r2SCAN+SOC run on wurtzite CdSe (P63mc) finished: bulk modulus B_0 = 51 GPa; vs observed: bulk modulus 53 GPa (wurtzite)